* ScYAlN3 (P3m1): PBE0 calculated minimum direct energy gap 3.284 eV
* NiAs-type manganese telluride, ferromagnetically ordered: PBEsol formation energy per atom 0.02 eV atom⁻¹ [measured: MnTe (NiAs type, P63/mmc): formation enthalpy -111.3 kJ/mol]
* Hf<sub>2</sub>Zr<sub>3</sub>TiN<sub>6</sub> (P3m1): PET-OMAD-S (machine-learned potential) C44 186.7 GPa, Poisson's ratio from the Hill-averaged bulk and shear moduli 0.262, polycrystalline longitudinal sound velocity 6.829 km/s, shear sound speed (polycrystalline) 3.880 km/s, Debye temperature from elastic wave velocities 573.2 K
* tetra-auricupride (AuCu), biaxially strained by +2% in the (001) plane: PET-OMat-S (machine-learned potential) lowest Γ-point phonon frequency excluding acoustic modes (imaginary reported as negative) 155.7 cm^-1
* SnW<sub>2</sub>S<sub>3</sub>Se<sub>3</sub>, nanosheet: HSE06 calculated E<sub>g</sub> 0.00 eV
* Ba3In2O5F2 (I4/mmm): PET-OMAD-S (machine-learned potential) incompressibility 92 GPa
* YHgV<sub>3</sub>O<sub>8</sub> (Cmc2<sub>1</sub>): PBE+U largest on-site spin moment 1.870 μ_B
* BaAl<sub>2</sub>HfO<sub>6</sub> (P4/mmm): r2SCAN density ρ 7.454 g/cm^3, mean NN distance 1.990 angstrom, lattice parameter along the a axis 3.735 angstrom, c lattice constant 7.439 angstrom, mean distance d<sub>avg</sub> of the 12 nearest atoms from the Ba site 2.780 angstrom
* Mn6GaSn (P-6m2): PET-OMat-S (machine-learned potential) (remark: not the ground state) formation energy per atom 0.05 eV atom⁻¹
* TiAl3-type NbGa<sub>3</sub>: PBE average volume per atom 16.1 Å^3/atom [measured: volume 15.65 Å³/atom (293 K, diffraction)]
* InGa<sub>3</sub>B<sub>2</sub>N<sub>6</sub> (P3m1): PBE (remark: doubtful: it includes the strain energy of another functional's geometry) formation energy per atom -0.17 eV atom⁻¹
* YAlN<sub>2</sub> (R-3m): PET-OMat-S (machine-learned potential) formation energy per atom -1.30 eV atom⁻¹
* ZrCo2 (Fd-3m): PET-OMat-S (machine-learned potential) average volume per atom 13.7 Å^3/atom [measured: volume 13.89 Å³/atom (diffraction)]
* scandium aluminate (R32), -2.4% axial strain in the [0001] direction: optB88-vdW directional harmonic mean hole mass ⟨1/m<sub>h</sub>*⟩⁻¹ 1.162 mₑ
* Bi<sub>3</sub>SbSe<sub>6</sub>, nanosheet, uniaxial strain ε<sub>yy</sub> = +2%, y in-plane and ⊥ shortest lattice vector: PBEsol electron affinity (EA) 5.21 eV
* Ge<sub>2</sub>N<sub>2</sub>O (Cmc2<sub>1</sub>): LDA calculated E<sub>g</sub> 2.86 eV
* ordered InSe<sub>0.75</sub>S<sub>0.25</sub> (P3m1): HSE06 calculated minimum direct energy gap 1.100 eV
* In2ScBN4 (Cm): LDA formation energy per atom -0.62 eV atom⁻¹
* Ruddlesden-Popper strontium orthotitanate (I4/mmm), biaxially strained by +2% in the (110) plane: LAK average volume per atom 14.4 Å^3/atom [measured: unstrained Sr2TiO4 (I4/mmm): volume 13.58 Å³/atom (diffraction)]
* ScGa<sub>2</sub>AlO<sub>6</sub> (R3): GW (G0W0@PBE) calculated minimum direct energy gap 5.988 eV
* Ba<sub>2</sub>ZrTiO<sub>6</sub> (P4/mmm), +1% axial strain in the [001] direction: PET-MAD-S 1.6+D3(BJ) (machine-learned potential) average volume per atom 13.7 Å^3/atom
* Ru2NF2Cl (Pmmm): PBEsol calculated E<sub>g</sub> 0.00 eV
* SiO2 (P6222): PBEsol average volume per atom 13.7 Å^3/atom [measured: volume 13.23 Å³/atom (diffraction)]
* HfNb<sub>5</sub>N<sub>6</sub> (P-6m2), -1.2% axial strain in the [11-20] direction: PBEsol average volume per atom 10.5 Å^3/atom
* MoSi3C4 (P3m1): TPSS (remark: doubtful: it includes the strain energy of another functional's geometry) formation energy per atom -0.02 eV atom⁻¹
* InLiSe (C2/m): PBEsol density ρ 4.286 g/cm^3, mean NN distance 2.536 angstrom, lattice parameter along the a axis 6.510 angstrom, cell length b 8.735 angstrom, c lattice constant 10.98 angstrom, lattice angle β of the conventional cell 94.84 degrees
* TiSeS (P-3m1), +0.8% uniaxial strain along [11-20]: GFN1-xTB (tight binding) (remark: doubtful: it relaxed to a cell whose proportions differ from the given one's by over 8%) average volume per atom 18.3 Å^3/atom
* aluminum antimonide (Cmcm): PBE (remark: doubtful: it relaxed to a cell whose proportions differ from the given one's by over 8%) average volume per atom 24.1 Å^3/atom [measured: AlSb (F-43m): volume 28.86 Å³/atom (diffraction)]
* chromium oxybromide, nanosheet: r2SCAN lowest Γ-point phonon frequency excluding acoustic modes (imaginary reported as negative) 57.18 cm^-1
* TiTaO<sub>4</sub> (P-42<sub>1</sub>m): MACE-MPA-0 (machine-learned potential) average volume per atom 11.5 Å^3/atom
* ordered Ta<sub>0.25</sub>Nb<sub>0.75</sub>C (P-6m2), biaxially strained by +0.8% in the (0001) plane: PBE half-trace of the in-plane stress tensor (compression negative) 4.181 GPa
* Y<sub>2</sub>CoAgBi<sub>2</sub> (R3m), biaxially strained by +1% in the (0001) plane: MACE-MPA-0 (machine-learned potential) strain-induced change in total energy 1.561 meV per atom, half-trace of the in-plane stress tensor (compression negative) 0.980 GPa